r²SCAN gives Pt₃Pr₂ (010) (space group Cmce, no. 64) a surface energy per unit area of 1.13 J/m2. optB86b-vdW predicts that beta-tin selenide (space group Cmcm, no. 63) has a formation enthalpy of -0.46 eV/atom. As measured, it has a formation enthalpy of -94.5 kJ/mol (β, 298 K). r2SCAN+rVV10 gives LaSn2 (space group Cmcm) a V/N of 29.7 Å^3/atom. HSE predicts that Ni₉ZnO₁₀ (space group P-1, no. 2) has a formation enthalpy of -1.47 eV/atom. the study of a defect (r2SCAN, against HSE06's band edges) predicts that interstitial Cu in In2SnO5 (space group Pnma) has a defect formation energy (DFE) with EF at the center of the band gap, under defect-favoring growth conditions of -0.30 eV and a ΔEf of the interstitial (EF at mid-gap, μ of the pure element) of -0.30 eV. r²SCAN predicts that InPb₄Te₅ (110) (space group I4/mmm, no. 139) has a non-dissociative H₂O adsorption energy with the r2SCAN functional of -0.36 eV. r²SCAN predicts that Ni₂Y₅ (space group C2/c, no. 15) has a surface energy for the energetically favored orientation and termination of 1.08 J/m2 and a work function ϕ of the energetically favoured termination of the easiest-to-form crystal face of 2.98 eV. r2SCANh gives Be₁₅MgSi₁₆As₁₆P₁₆ (space group P1, no. 1) a V/N of 17.9 Å^3/atom. r²SCAN gives MoSc (110) (space group Pm-3m, no. 221) a surface energy per unit area of 0.51 J/m2. r²SCAN predicts that Th₃CaN₄ (space group P6₃/mmc, no. 194) (non-spin-polarized) has a formation enthalpy of -1.64 eV/atom. r²SCAN gives BiPdGd (210) (space group F-43m, no. 216) a surface energy per unit area of 1.11 J/m2. DD-RSH-CAM predicts that Mg7Al22O40 (space group Cm) has a theoretical bandgap of 7.76 eV. the study of a defect (r2SCAN, against HSE06's band edges) gives the Ni interstitial (Niᵢ) in Cu₂AgSbSe₄ (space group I-42m, no. 121) a defect formation energy (DFE) with EF at the center of the band gap, under defect-favoring growth conditions of 1.16 eV and a ΔEf of the interstitial (EF at mid-gap, μ of the pure element) of 0.57 eV. r2SCAN+rVV10 gives PdBi₁₆Ge₁₆Te₄₇ (space group P1, no. 1) a crystal density of 6.52 g cm⁻³, a decomposition energy (negative if stable) of 23 meV/atom and an E_coh per atom of 3.02 eV/atom. HSE gives In₂ZnTeS₃ (space group P3m1, no. 156) a theoretical bandgap of 0.00 eV. the study of doping limits (r2SCAN, against HSE06's band edges) predicts that Ta₃PrO₉ (space group P2₁/m, no. 11) has a CBM energy minus n-type Fermi-level pinning energy of 0.07 eV and an EF − EV at the p-type doping limit of 2.19 eV. r²SCAN gives Sn₅Ni₆Y₃ (space group Immm, no. 71) a B0 of 111 GPa. r²SCAN predicts that RhNi₂Ti (space group P4/mmm, no. 123) has a B0 of 220 GPa. r2SCAN+rVV10 gives HfCa₂O₄ (space group Pbam, no. 55) a magnetization M of 0.00 Bohr magnetons per atom. r²SCAN predicts that Ag₂GeTe₂S (100) (space group Cmc2₁, no. 36) (remark: on (100), nearest to Ag and Ge) has a dissociative adsorption barrier of gas-phase H₂ (r2SCAN) of 1.553 eV. derived from HSE06, and from the study of doping limits (r2SCAN, against HSE06's band edges) gives Ge3Si (space group P-4m2) an energy span from the hole-doping limit to the electron-doping limit of 3.07 eV. r²SCAN gives TaSe₄ (space group P4/mcc, no. 124) a B0 of 55 GPa. r²SCAN predicts that Zr₃Ce₅O₁₆ (space group C222, no. 21) has a magnetization M of 0.00 Bohr magnetons per atom. r²SCAN predicts that Ti₃CdN₂ (space group P6₃/mmc, no. 194) has a crystal density of 6.20 g cm⁻³, a decomposition energy (negative if stable) of 20 meV/atom, an E_coh per atom of 5.50 eV/atom and a total DOS at the Fermi energy of 0.29 per eV per atom. HSE predicts that In₅AgSe₈ (space group P-42m, no. 111) has a theoretical smallest valence-to-conduction band separation at the same k-point of 1.25 eV and a theoretical energy gap including spin-orbit interaction of 1.17 eV. Measurements on it find a band gap of 1.1 eV (polycrystal, UV-vis absorption edge). r2SCAN, against HSE06's band edges predicts that Sb on Hf's site in HfZrO4 (space group P-4m2) has a donor depth below Ec of 2.47 eV, an acceptor transition level relative to the valence band maximum of 3.49 eV and a trap depth of the deepest defect level, relative to the nearest band edge of 2.47 eV. r²SCAN predicts that the (001) surface of Mo4N3 (space group Imm2) (remark: perhaps lowered by a distortion) has a surface energy per unit area of 1.27 J/m2. r²SCAN gives OsZrHf₁₄O₃₂ (11-3) (space group P1, no. 1) a surface energy per unit area of 1.24 J/m2. HSE predicts that stetindite (cerium(IV) silicate) has a formation enthalpy of -3.18 eV/atom. Measurements on it find a formation enthalpy of -1972 kJ/mol (powder, 298 K, oxide melt solution calorimetry). r²SCAN predicts that ordered Mg₁.₅Zn₀.₅Au₃ (10-2) (space group P2₁/m, no. 11) has a surface energy per unit area of 0.90 J/m2. the study of a defect (r2SCAN+rVV10, against HSE06's band edges, with one trapped carrier's self-interaction removed) predicts that C on N's site in Sb(N3)3 (space group P-1) has a defect formation energy (DFE) with EF at the center of the band gap, under defect-favoring growth conditions of -0.53 eV. r²SCAN gives Y₄CS₃ (space group I4/mmm, no. 139) a shear modulus of elasticity of 70 GPa and a Young's modulus of elasticity of 170 GPa.